Q: What does vdW-DF-C09 give for TiCuIn [P6₃/mmc]?
A: The cell volume per atom is 16 Å³ per atom.

Task: estimate the DFT-PBEsol result for WNi₃ [Pm3̄n].
Answer: cell volume per atom 12 Å³ per atom

Q: What does DFT (r2SCAN) give for TaW2N3 [R32]?
A: The cell volume per atom is 10 Å³ per atom.

Task: estimate the HISS result for AgAuAl₂Se₄ [I4̄].
Answer: cell volume per atom 24 Å³ per atom

Task: estimate the HISS result for CdHg3SeTe3 [R3m].
Answer: cell volume per atom 33 Å³ per atom

Task: estimate the hybrid DFT (HSE06) result for NbV₅In₂ [I4/mmm].
Answer: cell volume per atom 16 Å³ per atom

Task: estimate the PET-OMAD-S (machine-learned potential) result for ScInN2 [Pmn21].
Answer: cell volume per atom 15 Å³ per atom

Task: estimate the vdW-DF2 result for La₂SeSF₂ [Imm2].
Answer: cell volume per atom 22 Å³ per atom

Task: estimate the DFT (LDA) result for Cd₄SSe₂Te [R3m] (biaxial ε∥ = +1%, (101̄0) plane).
Answer: cell volume per atom 28 Å³ per atom

Q: What does DFT (r2SCAN) give for InAl₅P₄Bi₂ [P3m1]?
A: The cell volume per atom is 25 Å³ per atom.

Q: What does hybrid DFT (HSE06) give for MgBeZn₂O₄ [I4̄2m]?
A: The cell volume per atom is 10 Å³ per atom.

Q: What does PET-OMAD-S (machine-learned potential) give for Sc₂RuAl [Fm3̄m]?
A: The cell volume per atom is 17 Å³ per atom.

Task: estimate the DFT-PBEsol result for CsScSe₂ [R3m].
Answer: cell volume per atom 28 Å³ per atom

Task: estimate the DFT (r2SCAN) result for InGa3AsSb3 [R3m] (-4.5% biaxial strain in the (0001) plane).
Answer: cell volume per atom 27 Å³ per atom

Task: estimate the hybrid DFT (HSE06) result for HgSnZn2Te4 [I-4].
Answer: cell volume per atom 34 Å³ per atom

Q: What does MACE-MPA-0 (machine-learned potential) give for Ca2HgSi [Fm-3m]?
A: The cell volume per atom is 25 Å³ per atom.

Task: estimate the DFT-PBEsol result for MgCd₂HgTe₄ [I4̄2m].
Answer: cell volume per atom 34 Å³ per atom

Q: What does MACE-MPA-0 (machine-learned potential) give for Rb₂Li₂ThO₄ [C2/m]?
A: The cell volume per atom is 17 Å³ per atom.

Q: What does optB86b-vdW give for Ca2PtO4 [Pbam]?
A: The cell volume per atom is 13 Å³ per atom.

Task: estimate the AM05 result for InGaAl2P2Sb2 [Pm].
Answer: cell volume per atom 26 Å³ per atom

Task: estimate the DFT-PBEsol result for yttrium niobate [C2/m].
Answer: cell volume per atom 15 Å³ per atom
In experiments on YNbO4 (C2/c), the volume is 12.36 Å³/atom (diffraction).

Task: estimate the hybrid DFT (HSE06) result for Cs₂La₂SSe₃ [P3m1].
Answer: cell volume per atom 35 Å³ per atom

Q: What does DFT-PBEsol give for ZrMoV₄ [F4̄3m]?
A: The cell volume per atom is 15 Å³ per atom.

Q: What does r2SCAN+D3(BJ) give for Zn₆Te₅S [Cm]?
A: The cell volume per atom is 27 Å³ per atom.